Calculated properties

DFT-r2SCAN predicts that Ir<sub>2</sub>Ni<sub>2</sub>Ti<sub>3</sub> (C2/m, #12) has a distance between the nearest titanium and nickel atoms of 2.43 Å and a distance between the nearest titanium and iridium atoms of 2.58 Å.

r2SCAN+rVV10 predicts that C<sub>14</sub>H<sub>14</sub>N<sub>2</sub>O<sub>4</sub>Zn (P-1, #2) has an average volume per atom of 9.4 Å³ per atom.

r2SCAN+rVV10 gives wurtzite InAs (P63mc) an in-plane electron effective mass m*<sub>ab</sub> of 0.022 m0 and an electron effective mass along the c axis of 0.026 m0. Experiment gives InAs (cubic, F-43m) an electron mass of 0.023 m_e. Experiment gives InAs (zincblende, F-43m) an electron mass of 0.022 m_e (298 K).

r2SCAN+rVV10 gives In<sub>2</sub>AuLiSe<sub>4</sub> (I-42m, #121) a heat of formation of -0.67 eV/atom.

DFT-r2SCAN gives Mn<sub>8</sub>TaZr<sub>3</sub> (Cm, #8) a net spin moment of 0.41 Bohr magnetons per atom.

DFT-r2SCAN gives NbTi<sub>3</sub>Cu<sub>3</sub>O<sub>12</sub> (R-3, #148) an average net Bader charge per Cu atom of 1.27 e, an average net Bader charge per Ti atom of 2.37 e, an average net Bader charge per Nb atom of 2.89 e and an average net Bader charge per O atom of -1.15 e.

DFT-HSE06 predicts that beta-tellurium trioxide has a calculated E<sub>gap</sub> of 2.93 eV. In experiments on TeO3 (R-3c), the band gap is 3.25 eV (VF3-type rhombohedral (phase I, beta-TeO3), powder).

DFT-r2SCAN gives Sn<sub>4</sub>Pd (P4/nbm, #125) a 450 nm reflectance of 69 %, a 550 nm reflectance of 73 %, a 633 nm reflectance of 75 % and a 650 nm reflectance of 76 %.

DFT-r2SCAN gives PdY<sub>4</sub> (I-42d, #122) a bulk resistivity times mean free path along the axis where the product is largest of 71.0 ×10⁻¹⁶ Ω m² and a current spin polarisation P of 52 %.

r2SCAN+rVV10 gives YCa<sub>4</sub>Se<sub>5</sub> (I4/mmm, #139) a heat of formation of -2.27 eV/atom.

DFT-r2SCAN gives AuRu<sub>2</sub>Nb (P4/mmm, #123) an average net Bader charge per Nb atom of 1.43 e, an average net Bader charge per Ru atom of -0.29 e and an average net Bader charge per Au atom of -0.86 e.

DFT-r2SCAN gives Sn<sub>2</sub>Ag<sub>5</sub>Sr (Immm, #71) a spectral width of the indefinite-permittivity range of 0.00 eV and an absorptive part ε<sub>2</sub> of the interband dielectric function averaged from 800 to 2500 nm of 28.

DFT-r2SCAN predicts that La2Zn2InGa (P3m1) has a gallium 4p density of states at the Fermi energy per eV per gallium atom of 0.069.

r2SCAN+rVV10 predicts that AuCaBaTe<sub>3</sub> (Cmcm, #63) has a ⟨V<sub>Bader</sub>⟩(Ba) of 27.9 Å3, a ⟨V<sub>Bader</sub>⟩(Ca) of 14.4 Å3, a ⟨V<sub>Bader</sub>⟩(Au) of 26.4 Å3 and a ⟨V<sub>Bader</sub>⟩(Te) of 41.3 Å3.

r2SCAN+U+rVV10 predicts that CrAgI<sub>4</sub> (C2/m, #12) has a net magnetization of 0.18 T and an electron spin polarisation at ε<sub>F</sub> of 94 %.

r2SCAN+rVV10 gives TaCs₂SI₅ (I4mm, tetragonal) a heat of formation of -1.20 eV/atom.